DFT results

1. Sc<sub>2</sub>SnF<sub>8</sub> (#36): r²SCAN+rVV10 volume 16.4 Å³/atom
2. CaPb<sub>2</sub>Br<sub>6</sub> (#166): r²SCAN+rVV10 volume 34.1 Å³/atom
3. Mn4TaS8 (C2/m): r²SCAN volume 19.4 Å³/atom
4. TaCo<sub>2</sub>Ir (#123): r²SCAN volume 13.0 Å³/atom
5. TlBeCl<sub>4</sub> (#147): r²SCAN volume 24.3 Å³/atom
6. TiCr<sub>2</sub> (#191): r²SCAN volume 15.6 Å³/atom [expt.: TiCr2 (P63/mmc): volume 14.05 Å³/atom (diffraction)]
7. CoOsAs<sub>4</sub> (#10): r²SCAN volume 16.2 Å³/atom
8. HoRhGa<sub>2</sub> (#63): GGA-PBE volume 18.2 Å³/atom
9. MnF<sub>2</sub> (manganous fluoride) (#162): r²SCAN+U+rVV10 volume 12.7 Å³/atom [expt.: MnF2 (P42/mnm): volume 13.10 Å³/atom (diffraction)]
10. SrEuMgH<sub>6</sub> (#156): r²SCAN+rVV10 volume 11.6 Å³/atom
11. CuMn<sub>2</sub>F<sub>6</sub> (#136): r²SCAN+U volume 12.7 Å³/atom
12. Ba<sub>3</sub>CaSi<sub>2</sub>O<sub>8</sub> (#164): r²SCAN volume 15.2 Å³/atom
13. MnFe2CoB4 (Imm2): r²SCAN volume 8.1 Å³/atom
14. G-phase Ti<sub>6</sub>Co<sub>16</sub>Si<sub>7</sub>: r²SCAN volume 11.7 Å³/atom
15. YAcNi2O5 (P4/mmm): r²SCAN+U+rVV10 volume 12.0 Å³/atom
16. CsSnBr<sub>3</sub> (caesium tin bromide) (#12): r²SCAN+rVV10 volume 37.3 Å³/atom